Task: estimate the LDA result for FI2KSn [P21/m] ((001) plane strained biaxially by -3%).
Answer: computed energy band gap 2.47 eV

Task: estimate the GGA-PBEsol result for Hf2ZrGa3 [Cmmm].
Answer: elastic-constant Debye temperature TD 305.9 K

Task: estimate the LAK result for Bi2Ca3Se6 [R-3m].
Answer: computed min. direct gap 1.565 eV

Task: estimate the TASK result for Cd2Cs2SSe2 [C2/m] ((100) plane strained biaxially by +2%).
Answer: computed energy band gap 2.89 eV

Task: estimate the GGA-PBEsol result for MgPb2SSe2 [P3m1] (remark: doubtful: the gap is so narrow that the bands may be inverted).
Answer: conduction-band effective mass 0.23 m_0

Task: estimate the PET-MAD-S 1.6 (machine-learned potential) result for GaKS4Sn [I-4] ((001) plane strained biaxially by -0.75%).
Answer: energy relative to the unstrained structure 0.431 meV atom⁻¹ and avg. in-plane stress (+ = tension) -0.325 GPa

Q: What does AM05 give for cubic SeZn (uniaxially strained by +3% along [001], zero transverse strain)?
A: The computed min. direct gap is 1.121 eV.
In the lab, unstrained SeZn (cubic, F-43m) shows a band gap of 2.8 eV.

Q: What does r2SCAN+D3(BJ) give for SSe2 [C2] (remark: doubtful: it relaxed to a cell whose proportions differ from the given one's by over 8%)?
A: The computed min. direct gap is 1.700 eV.

Task: estimate the GFN1-xTB (tight binding) result for HfSe10W4 [P-3m1].
Answer: single-crystal elastic constant C33 71.37 GPa, single-crystal elastic constant C44 18.90 GPa and ν_VRH 0.248

Q: What does PET-MAD-S 1.6 (machine-learned potential) give for AlLaYZn [F-43m]?
A: The formation energy from the elements is -0.44 eV per atom.

Task: estimate the GGA-PBEsol result for AgCd2GaSe4 [I-42m].
Answer: single-crystal elastic constant C13 48.83 GPa, single-crystal elastic constant C33 67.01 GPa, single-crystal elastic constant C44 23.41 GPa, ν_VRH 0.362, longitudinal acoustic velocity (polycrystalline average) 3.709 km/s and transverse wave speed cT in a polycrystalline solid 1.725 km/s

Q: What does r2SCAN+rVV10 give for K4P2PtS8 [P-1]?
A: The formation energy from the elements is -1.05 eV per atom.

Task: estimate the r²SCAN result for Na2InGaSe4 [I-4].
Answer: formation energy from the elements -1.01 eV per atom

Q: What does LDA give for Al2GaInP2Sb2 [P2]?
A: The conduction-band effective mass is 0.11 m_0.

Q: What does r2SCAN+rVV10 give for Co2Mg2O5Zn [Imm2]?
A: The net magnetization is 0.60 μB per atom.

Q: What does WC give for BaS4Sn2Sr [P2/m]?
A: The formation energy from the elements is -1.40 eV per atom.

Q: What does PET-OMat-S (machine-learned potential) give for Cd4S2SeTe [C2/m]?
A: The V/N is 23.6 Å^3/atom.

Task: estimate the LDA result for CsClF6 [R-3m] (+1% uniaxial strain along [11-20]).
Answer: energy relative to the unstrained structure 0.072 meV atom⁻¹ and uniaxial stress (+ tensile, − compressive) 0.192 GPa

Task: estimate the rVV10 result for Bi2S4Sr [R-3m].
Answer: conduction-band effective mass 0.26 m_0

Task: estimate the SOGGA result for Ba3MgO4 [Cmmm].
Answer: formation energy from the elements -2.36 eV per atom

Q: What does r²SCAN give for Ba2Nb2O7 [C2/m]?
A: The formation energy from the elements is -3.08 eV per atom.

Task: estimate the PET-MAD-S 1.6 (machine-learned potential) result for Mg2SSe [P-4m2] ((100) plane strained biaxially by +1%).
Answer: V/N 24.8 Å^3/atom

Task: estimate the LDA result for LaLi2NaP2 [P-3m1].
Answer: incompressibility 59 GPa

Task: estimate the OFR2 result for MgHfAg4 [Cmmm] (at 1.5 GPa).
Answer: density of states within about 0.2 eV of the Fermi energy 0.392 states/eV per atom

Q: What does r²SCAN give for AlNbRhW [P4mm]?
A: The V/N is 15.5 Å^3/atom.

Q: What does DD-r2SCANH give for alpha-N [Pa-3]?
A: The computed energy band gap is 14.82 eV.
In experiments on N2 (Pa-3), the optical gap is 8.5 eV (film, 6 K, VUV absorption).

Task: estimate the r²SCAN result for CuH3Sr [Cmc21] (10 GPa).
Answer: distance from hydrogen to the furthest atom in its first coordination sphere 1.653 Å and volume strain εV -15.30 %

Q: What does PET-MAD-S 1.6 (machine-learned potential) give for K2Li2ThO4 [C2/m] (-0.75% biaxial strain in the (001) plane)?
A: The V/N is 15.9 Å^3/atom.

Q: What does r²SCAN give for CdSe2Zn [Cm] (1 GPa)?
A: The V/N is 25.2 Å^3/atom.

Q: What does HSE06 give for tetragonal O3W [P4/nmm]?
A: The computed min. direct gap is 1.770 eV.
When O3W (P21/c) is measured, the smallest direct gap is 3.5 eV (direct optical gap, photoelectrochemical).

Task: estimate the GGA-PBEsol result for CdIn4O8Zn [F-43m].
Answer: V/N 13.3 Å^3/atom

Q: What does r2SCAN+D3(BJ) give for AlBiS6Sb2 [R3m]?
A: The computed min. direct gap is 0.988 eV.